## BaPtSi3 in I4mm, -3% biaxial strain parallel to (001)
r2SCAN results
calculated band gap: 0.00 eV
experiment: unstrained BaPtSi3 (I4mm): band gap 0 eV (a metal, no gap)

## C3H20N4S10 in Fmm2, P = 1.5 GPa
rVV10 results
calculated band gap: 1.44 eV

## MnCoZn4 in Immm
HSE12 results
calculated band gap: 0.00 eV

## Co2AlSi in Fm-3m, opposite spins on successive (110) layers
HSE06 results
calculated band gap: 0.00 eV